DFT results

According to r²SCAN, Al2ZnSnN4 (Pm) has an electron effective mass of 0.20 m_0. According to LDA, PdCu₄Mg₃Zn (Fmm2) has a near-Fermi-level density of states (DOS, window half-width ≈ 0.2 eV) of 0.306 states/eV per atom. At the HSE level, Li3PdGa2Al3 (P-62m) shows a K0 of 70 GPa. According to WC, FeAs (I4₁md) has a net magnetic moment μ of 0.98 μB per atom. According to HSE, W (I4/mmm) has a near-Fermi-level density of states (DOS, window half-width ≈ 0.4 eV) of 0.495 states/eV per atom. At the B3PW91 level, Cd2Hg3S2Te3 (Cm) shows a calculated smallest valence-to-conduction band gap at the same k-point of 0.498 eV. At the rev-vdW-DF2 level, IrNiCu₉Al (P3m1) shows a near-Fermi-level density of states (DOS, window half-width ≈ 0.4 eV) of 0.510 states/eV per atom. According to rev-vdW-DF2, HgCl₂ (Fm3̄m) has a V/N of 24.3 Å³ per atom. Experimentally, HgCl2 (Pnma) has a volume of 27.37 Å³/atom (diffraction). According to HSE03, Mg₆OsS₆O₂ (I4/mmm) has a net magnetic moment μ of 0.13 μB per atom. According to r²SCAN-L, ordered K₀.₅Li₀.₅NbS₃ (R3) ((101̄0) plane strained biaxially by +3%, remaining dimensions unchanged) has a calculated smallest valence-to-conduction band gap at the same k-point of 1.490 eV. At the r²SCAN level, Mg₂Ti₃GaO₈ (R3̄m) shows a near-Fermi-level density of states (DOS, window half-width ≈ 0.4 eV) of 0.336 states/eV per atom, a spin polarisation in the vicinity of the Fermi level of 85.84 % and a maximum spin magnetic moment on a single atom of 0.832 Bohr magnetons. At the HSE level, Pt₅Cu₃ (Cmmm) shows a K0 of 215 GPa. According to GGA-PBEsol, Ti3V2Co3 (Immm) has a V/N of 12.7 Å³ per atom. At the HSE level, MoNi₃ (Pm3̄n) shows a G_Hill of 66.45 GPa, a polycrystalline Young's modulus (Hill) of 183.3 GPa, a relative total energy (Pmmn phase taken as zero) of 16.75 meV atom⁻¹ and a Poisson's ratio (Voigt–Reuss–Hill average) of 0.379. At the PET-OMAD-S (machine-learned potential) level, MgTiRh₄Zn₂ (P4/mmm) shows a lowest zone-center optical phonon frequency (negative if imaginary) of 102.6 cm-1. At the HSE level, SnCo2SeS2 (C2/m) (remark: doubtful: it includes the strain energy of another functional's geometry) shows a ΔHf of -0.32 eV/atom.